Simulation summary

Crystal & Space group & Case & Theory & Remark & Result & experiment \\
\hline
Mo1 N1 W1 & I4_1md & - & optB88-vdW & - & volume 12.2 Å³ per atom & - \\
Ca1 Cd2 P2 & P-3m1 & on the lattice of CaZn2P2 & PBEsol & - & mean distance to the nearest neighbour 2.539 Å; mean distance from the Cd site to its 4 nearest neighbours 2.542 Å & - \\
B1 Ge1 Li1 Se4 & I-4 & - & PBEsol & - & volume 22.1 Å³ per atom & - \\
B1 CaSe & - & - & PBE & without LO-TO splitting & highest zone-center phonon frequency 169 cm⁻¹ & highest zone-centre phonon 168 cm⁻¹ (single crystal, infrared reflection) \\
NiAs-type TiAs & - & - & PBEsol & - & bulk modulus 127 GPa & - \\
C1 Hf2 O1 & R-3m & - & PBEsol & - & density 13.35 g/cm³; mean distance to the nearest neighbour 2.258 Å; lattice constant a 3.230 Å; lattice constant c 15.90 Å; mean distance from the O site to its 6 nearest neighbours 2.352 Å & - \\
C2 Mo1 V1 & P-3m1 & - & MACE-MPA-0 (machine-learned potential) & - & formation energy -0.16 eV per atom & - \\
C3 Si2 Ti1 & P3m1 & +1.5% biaxial strain in the (0001) plane, other dimensions held & LDA & - & energy relative to the unstrained cell 7.847 meV/atom; mean in-plane stress, positive in tension 7.454 GPa & - \\